{"compound": "ordered Mg0.5Zn0.5O", "space_group": "P3m1, No. 156", "lab value": "Mg0.5Zn0.5O (alloy, P63mc): band gap 4.5 eV (film)", "method": "HSE06@PBE", "computed E_gap [eV]": 3.42}
{"compound": "Pt2Ni2SiGe3", "space_group": "Pm, No. 6", "system": "(001)-plane biaxial strain: +3%", "method": "DFT-PBE", "average volume per atom [Å^3/atom]": 15.5}
{"compound": "hexagonal-diamond Ge", "space_group": "P63/mmc, No. 194", "system": "+0.5% uniaxial deformation along [11-20]", "method": "GFN1-xTB (tight binding)", "ΔE vs. the undeformed cell [meV per atom]": 0.152, "uniaxial stress σ (positive in tension) [GPa]": 0.414}
{"compound": "Y2O3", "space_group": "R-3c", "system": "-1.5% biaxial strain in the (0001) plane", "lab value": "unstrained Y2O3 (bixbyite, Ia-3): band gap 5.5 eV", "method": "DFT-PBE", "computed E_gap [eV]": 4.70}
{"compound": "InAl3P2Sb2", "space_group": "R3m", "method": "SevenNet-0 (machine-learned potential)", "G_Hill [GPa]": 20.57, "Young's modulus (Voigt–Reuss–Hill average) [GPa]": 54.66, "single-crystal elastic constant C11 [GPa]": 87.70, "single-crystal elastic constant C12 [GPa]": 41.57, "single-crystal elastic constant C13 [GPa]": 33.64, "single-crystal elastic constant C33 [GPa]": 85.34}
{"compound": "GeZrCSn", "space_group": "P3m1, No. 156", "method": "DFT-PBEsol", "density [g/cm³]": 6.276, "mean distance to the closest neighbouring atom [Å]": 2.261, "a [Å]": 3.410, "unit cell dimension c [Å]": 7.739, "Zr-site bond distance averaged over the first neighbor shell [Å]": 2.116}
{"compound": "NbWMo2S8", "space_group": "Pmm2", "system": "-2% uniaxial strain along [100]", "method": "PBE+D3(BJ)", "remark": "doubtful", "DOS near E_F (about ±0.4 eV) [states/eV per atom]": 0.232}
{"compound": "TaVFe", "space_group": "Amm2", "method": "DFT-PBE", "total magnetic moment per atom [μB per atom]": 0.20}